Calculated properties

compound	space group	functional	volume [Å³/atom]	experiment
Li$_3$NaSiO$_4$	I4/m	DFT-r2SCAN	10	Li3NaSiO4 (I41/a): volume 10.20 Å³/atom (293 K, diffraction)
Ti$_3$Sc$_5$N$_8$	R$\bar{3}$m	r²SCAN+rVV10	10	-
Ag$_4$TeSe$_5$	P$\bar{1}$	r²SCAN+rVV10	23	-
Pd$_8$Si$_2$P	C2/m	DFT-r2SCAN	14	-
AgSbSe	Pnma	r²SCAN+rVV10	29	-
InPd$_5$Si	P4/mmm	DFT-r2SCAN	16	-
Sc$_3$Sb	Cmcm	r²SCAN+rVV10	23	-
CuHf	P4/nmm	DFT-r2SCAN	17	-
ZnHf3N2	P63/mmc	DFT-r2SCAN	14	-
Al$_8$SbAs$_7$	F$\bar{4}$3m	DFT-r2SCAN	24	-
RuLa$_5$Te$_4$	I4/m	DFT-r2SCAN	34	-
NbTiAs	Pnma	DFT-r2SCAN	17	-
Ni$_6$Gd$_3$Si$_2$	Im$\bar{3}$m	DFT-r2SCAN	15	-
GaAl2N3	Cmc21	DFT-r2SCAN	11	-
Ca$_4$SrO$_5$	R$\bar{3}$m	r²SCAN+rVV10	14	-
Ba$_5$Sb$_2$O$_2$	Pnma	DFT-HSE06	35	-
SiC3P4O12N8H20	P1	HSE06+D3	10	-
In$_6$RhBa	P4/mmm	DFT-r2SCAN	26	-
CdCu$_2$GeTe$_2$S$_2$	C2	r²SCAN+rVV10	24	-
FeTiO3	Cc	r²SCAN+U	11	FeTiO3 (R-3): volume 10.53 Å³/atom (diffraction)
InNaO	C2/m	optB86b-vdW	18	-
LiYbO2	I41/amd	DFT-r2SCAN	12	-
In$_2$Sr$_3$P$_4$	Pnnm	DFT-HSE06	27	-
ZrBiO$_4$	P$\bar{1}$	DFT-r2SCAN	13	-
Hf$_3$SiO$_8$	I$\bar{4}$2m	r²SCAN+rVV10	10	-
CaZrGeO5	P-1	DFT-HSE06	13	-
GaCdAgS$_3$	Cm	r²SCAN+rVV10	22	-
TaNdBa$_2$O$_6$	Fm$\bar{3}$m	DFT-r2SCAN	16	-
HfPS	Immm	r²SCAN+rVV10	18	-
Cr$_2$BaTl$_2$O$_8$	R$\bar{3}$m	DFT-HSE06	17	-
Au$_{31}$NaS$_{16}$	R$\bar{3}$m	B3LYP	27	-
MgSr$_2$P$_2$	Cmc2$_1$	DFT-r2SCAN	27	-